## Cs4AuH3 in Pmm2
HSE06 results
energy relative to the Pmmm order: 0.020 meV/atom

## Al4ZrHfO10 in Amm2
PBEsol results
calculated band gap: 4.8 eV

## Cu2ZnSnSe3Te in Cm
PBEsol results
volume: 24 Å³/atom

## Ti3Pd3GeSi2 in Imm2
r2SCAN results
calculated band gap: 0.8 eV

## davemaoite (CaSiO3) in Pm-3m, at 3 gigapascals
r2SCAN results
volume: 9 Å³/atom
lab value: CaSiO3 (P-1) at ambient pressure: volume = 13.26 Å³/atom (diffraction)

## Ga2Al2N3P in R3m
PET-MAD-S 1.6 (machine-learned potential) results
shear modulus (Hill average): 80.28 GPa
Young's modulus (Hill average): 206.4 GPa
elastic constant C11: 270.4 GPa
elastic constant C12: 104.6 GPa
elastic constant C13: 88.17 GPa
elastic constant C33: 345.9 GPa

## Ru3CuPtNi7 in Pmmm
HSE06 results
density of states within about 0.4 eV of the Fermi level: 0.950 states/eV per atom

## NbIr in Pmma
rVV10 results
formation energy: -0.5 eV/atom

## SnGe11Si2 in R3m
r2SCAN results
remark: doubtful: the gap is so narrow that the bands may be crossed or inverted
calculated band gap: 0.0 eV

## V2W4C3N3 in P3m1
PET-OMat-S (machine-learned potential) results
bulk modulus: 347 GPa

## CdI3 in C2
PBEsol results
volume: 43 Å³/atom

## vacancy-ordered double perovskite Cs2PtCl6 in Fm-3m, uniaxially strained by +1.6% along [110]
vdW-DF3-opt1 results
remark: doubtful
hole mass (harmonic mean over directions): 3.079 m_e

## Ti4Ag3Au5 in I4mm, 30% unlike-species pairs, I4mm ordering
PBEsol results
volume: 17 Å³/atom

## Si3GeC2 in Cmc2_1, uniaxially strained by -0.5% along [100]
r2SCAN results
hole mass (harmonic mean over directions): 0.545 m_e
energy relative to the unstrained cell: 0.352 meV/atom
uniaxial stress, positive in tension: -1.668 GPa

## Au7Ni2 in P-31m
SevenNet-l3i5 (machine-learned potential) results
shear modulus (Hill average): 8.93 GPa
Young's modulus (Hill average): 26.09 GPa
elastic constant C11: 166.2 GPa
elastic constant C12: 120.4 GPa
elastic constant C13: 89.00 GPa
elastic constant C33: 117.0 GPa

## Au2CdGeSe2Te2 in Fmm2
PET-OMAD-S (machine-learned potential) results
shear modulus (Hill average): 13.44 GPa
Young's modulus (Hill average): 37.34 GPa
Poisson's ratio (Hill average): 0.389
longitudinal speed of sound in a polycrystal: 3.183 km/s
transverse speed of sound in a polycrystal: 1.357 km/s
elastic Debye temperature: 150.0 K